BaRhAl2 (R-3m) / PET-OMat-S (machine-learned potential) / volume: 24.8 Å³/atom
monoclinic gallium oxide, -2% uniaxial deformation along [010] / r2SCAN meta-GGA / volume: 10.4 Å³/atom [observed: unstrained Ga2O3 (C2/m): volume = 10.44 Å³/atom (273 K, diffraction)]